Simulation summary

formula; case; theory; remark; result; measured
B1 SrS; +1.5% (001) biaxial strain, out-of-plane dimension fixed; r2SCAN; doubtful; mean electron effective mass 0.43 m_e; -
bcc W; under biaxial strain of -1% in the (001) plane; r2SCAN; -; computed band gap 0.00 eV; unstrained W (Im-3m): band gap = 0 eV (a metal, no gap)